We ran r²SCAN, corrected for spin-orbit coupling on EuIr2Si2 (space group I4/mmm, tetragonal) and found that its formation energy is -1.04 eV atom⁻¹. As measured, ScNi (Pm-3m) has a formation enthalpy of -89.3 kJ/mol (give or take 0.024, by direct synthesis calorimetry). When ScNi (space group Pm-3m, cubic) is calculated with GGA-PBE, the formation energy is -0.51 eV atom⁻¹. We ran revPBE+D3 on SmPd2Al3 (space group P6/mmm, hexagonal) and found that its formation energy is -0.81 eV atom⁻¹. When Heusler Ni2NbAl is calculated with HSEsol, the formation energy is -0.49 eV atom⁻¹. When Li2PbGeS4 (space group I-42m, tetragonal) is calculated with r²SCAN+D3, the formation energy is -0.97 eV atom⁻¹. Measurements on YAl3 (P63/mmc) find a formation enthalpy of -186 kJ/mol (give or take 0.019, at 298 K, by high-temperature Calvet calorimetry). We ran DFT-LDA on D019 YAl3 (space group P63/mmc) and found that its formation energy is -0.47 eV atom⁻¹. In experiments on ErPO4 (I41/amd), the formation enthalpy is -1985 kJ/mol, or -3.429 eV/atom (powder, 298 K, oxide-melt drop solution calorimetry). We ran r²SCANh on zircon-type ErPO4 and found that its formation energy is -3.37 eV atom⁻¹. When ZnS (F-43m) is measured, the formation enthalpy is -205.98 kJ/mol (sphalerite, 298.15 K). We ran revPBE on zinc-blende ZnS (space group F-43m) and found that its formation energy is -0.78 eV atom⁻¹. Experiment gives YN (Fm-3m) a formation enthalpy of -299.2 kJ/mol, or -1.551 eV/atom (cubic, 298 K). When B1 YN is calculated with PET-MAD (a learned potential that was trained on r²SCAN), at its own relaxed structure and not DFT's, the formation energy is -1.98 eV atom⁻¹. We ran RPBE on LuRh2 Laves phase and found that its formation energy is -0.72 eV atom⁻¹. We ran OFR2 on Na2CdSnS4 (space group C2, monoclinic) and found that its formation energy is -0.84 eV atom⁻¹. Experiment gives TiRh (phase not stated) a formation enthalpy of -143 kJ/mol (calorimetry at 1400 K, high-temperature mixing calorimetry). When L10 TiRh is calculated with r²SCAN, the formation energy is -0.79 eV atom⁻¹. When Tl2Te (C2/c) is measured, the formation enthalpy is -19.2 kcal/mol (298 K). We ran PET-MAD (a learned potential that was trained on r²SCAN), at its own relaxed structure and not DFT's on Tl2Te (space group C2/c, monoclinic) and found that its formation energy is -0.39 eV atom⁻¹. Measurements on BiCu3S3 (P212121) find a formation enthalpy of -209.9 kJ/mol (powder, 298 K, EMF with solid electrolyte). When BiCu3S3 (space group P212121) is calculated with HSE06+D3, the formation energy is -0.30 eV atom⁻¹. Experimentally, ThC (Fm-3m) has a formation enthalpy of -123.8 kJ/mol (face-centred cubic, 298 K). We ran BEEF-vdW, with its ensemble's spread on rock-salt ThC (space group Fm-3m) and found that its formation energy is -0.32 eV atom⁻¹. Experiment gives K2O (Fm-3m) a formation enthalpy of -86.4 kcal/mol (anti-fluorite, 298 K). When antifluorite K2O (space group Fm-3m, cubic) is calculated with r²SCAN, the formation energy is -1.18 eV atom⁻¹. In the lab, CsI (Pm-3m) shows a formation enthalpy of -346.6 kJ/mol, or -1.796 eV/atom (298.15 K, evaluated thermochemical data). We ran r²SCAN+rVV10, corrected for spin-orbit coupling on CsCl-type CsI and found that its formation energy is -1.79 eV atom⁻¹. When inverse spinel CoGa2O4 (space group Imma, orthorhombic) is calculated with r²SCAN, the formation energy is -1.81 eV atom⁻¹. In experiments on GeP (C2/m), the formation enthalpy is -21 kJ/mol (298.15 K). When monoclinic GeP is calculated with LAK, the formation energy is -0.02 eV atom⁻¹. When LuNiC2 (space group Amm2, orthorhombic) is calculated with rev-vdW-DF2, the formation energy is -0.37 eV atom⁻¹. Measurements on Bi2S3 (Pnma) find a formation enthalpy of -143.1 kJ/mol (orthorhombic, 298 K). When orthorhombic Bi2S3 is calculated with HSE, the formation energy is -0.35 eV atom⁻¹. When SrWO4 (I41/a) is measured, the formation enthalpy is -393 kcal/mol, or -2.84 eV/atom (298 K). When scheelite SrWO4 (space group I4_1/a, tetragonal) is calculated with HSE, the formation energy is -2.69 eV atom⁻¹. Experimentally, SnSe (Pnma) has a formation enthalpy of -21.7 kcal/mol (298 K, hot-zone calorimetry). When α-SnSe is calculated with BEEF-vdW, with its ensemble's spread, the formation energy is -0.47 eV atom⁻¹. We ran revPBE on BaMnF4 (space group Cmc2_1, orthorhombic) and found that its formation energy is -3.04 eV atom⁻¹.